DFT results

Q: What does HSE give for Sn5Se4S [C2/m, no. 12]?
A: The calculated energy gap is 0.00 eV.

Q: What does r²SCAN+rVV10 give for C8H12N2NiO4S2 [P21, no. 4]?
A: The V/N is 9.8 Å³ per atom.

Task: estimate the r²SCAN result for Ru2MgSr3O9 [P-3m1, no. 164].
Answer: E_f -2.34 eV per atom

When TaZn2N3 (alloy, P63mc) is measured, the band gap is 2.4 eV (film, UV-Vis absorption).
Task: estimate the GW (G0W0 from r²SCAN) result for TaZn2N3 [Cmc21, no. 36].
Answer: calculated smallest direct band-gap energy Eg,dir 3.72 eV, renormalisation factor Z at the valence-band maximum 0.77, quasiparticle residue at the bottom of the conduction band 0.80, calculated Eg (with SOC) 3.60 eV and calculated SOC-corrected minimum direct gap 3.69 eV

Q: What does r²SCAN+rVV10 give for BiSr6Se4 [Cmcm, no. 63]?
A: The V/N is 33.3 Å³ per atom.

Q: What does r²SCAN+rVV10 give for La3SeS3 [R-3, no. 148]?
A: The elastic tensor component C15 is 1.4 GPa.

Q: What does r²SCAN give for Mg2HfPd8 [C2/m]?
A: The real part of the relative permittivity at 633 nm is -2.0 and the absorptive part ε2 of the complex permittivity for 633 nm light is 22.

Q: What does r²SCAN give for SrRhPtSn2 [P4/nmm]?
A: The V/N is 22.6 Å³ per atom.

Q: What does r²SCAN give for Ni7Sc [P-6m2, no. 187]?
A: The width of the energy range where the principal components of Re ε differ in sign is 0.00 eV and the average imaginary part of the interband relative permittivity (800–2500 nm) is 54.

Task: estimate the r²SCAN result for SnZrKF7 [Pmna, no. 53].
Answer: hole effective mass along the b axis 3.1 m_0, effective mass of holes in the c direction 6.4 m_0 and hole effective mass along a 9.9 m_0

Task: estimate the r²SCAN result for InZn [P21/m, no. 11].
Answer: average Bader volume of Zn 17.7 Å^3 and average Bader volume of In 23.8 Å^3

Q: What does r²SCAN give for Ga6PtCa2 [P-3m1, no. 164]?
A: The Pt 5d orbital occupancy per atom is 9.0, the normalized first moment of the occupied Pt 5d projected density of states about EF is -3.77 eV, the Ga 4s orbital occupancy per atom is 1.2, the normalized first moment of the occupied Ga 4s projected density of states about EF is -6.37 eV, the Ga 4p orbital occupancy per atom is 2.3 and the normalized first moment of the occupied Ga 4p projected density of states about EF is -3.49 eV.